Computed values

## Au3Ag2In2Sn3 in Pm, at 6 gigapascals
GGA-PBEsol results
volume per atom: 20 Å³ per atom

## delafossite CuInO2 in R-3m, +2.25% biaxial strain in the (0001) plane
GGA-PBE results
E(ε) − E(0): 7.449 meV per atom
mean in-plane normal stress in the tension-positive convention: 3.613 GPa

## InGa5N6 in Cm, +4.5% biaxial strain in the (001) plane
PET-OMAD-S (machine-learned potential) results
volume per atom: 13 Å³ per atom

## TaSiC2 in P6_3mc
GGA-PBEsol results
volume per atom: 12 Å³ per atom

## MnFeCoNi5 in Pmm2, +1% equibiaxial strain in (001)
GGA-PBE results
magnetic moment per atom: 1.3 μB/atom

## phenacite-type Ge3N4, -0.8% [0001] uniaxial strain
HSE06@PBE results
computed band-gap energy: 3.3 eV

## InGaSe3, freestanding sheet, uniaxial strain of +1% in the sheet plane, transverse to the shortest primitive vector
PET-MAD-S 1.6 (machine-learned potential) results
E(ε) − E(0): 0.673 meV per atom
uniaxial membrane stress (negative in compression): 0.763 N/m

## W6RhPt in P4/mmm
MACE-MPA-0 (machine-learned potential) results
bulk modulus B: 283 GPa

## In5PAs4 in I-4m2
r²SCAN results
volume per atom: 28 Å³ per atom

## MgPb2S3 in Pmn2_1
GGA-PBEsol results
E_form: -0.8 eV/atom

## TiNb2TaO8 in Pm, -1.6% equibiaxial strain in (010)
SevenNet-l3i5 (machine-learned potential) results
E(ε) − E(0): 5.514 meV per atom
mean in-plane normal stress in the tension-positive convention: -4.575 GPa

## wurtzite InN in P6_3mc, -3% equibiaxial strain in (10-10)
GGA-PBE results
remark: without LO-TO splitting
highest-frequency Γ mode without LO–TO splitting: 560 cm⁻¹
measured: InN (F-43m): highest zone-centre phonon 457 cm⁻¹ (film, Raman scattering)

## FeCoS2 in Imm2
MACE-MPA-0 (machine-learned potential) results
lowest optical phonon frequency at Γ (imaginary shown as negative): -96.62 cm⁻¹

## RuFe2Pd in P4/mmm, -0.75% equibiaxial strain in (100)
GGA-PBEsol results
remark: not the ground state
magnetic moment per atom: 1.7 μB/atom

## Hf3SnC2 in P-3m1
PET-OMat-S (machine-learned potential) results
remark: without LO-TO splitting
highest-frequency Γ mode without LO–TO splitting: 1108 cm⁻¹

## Co2P in Fm-3m
LDA results
second-order elastic constant C44: 100.6 GPa
ν (Hill average): 0.298
polycrystalline longitudinal elastic wave velocity vl: 7.530 km/s
speed of sound (shear waves, polycrystal): 4.039 km/s
Debye temperature from elastic constants: 606.5 K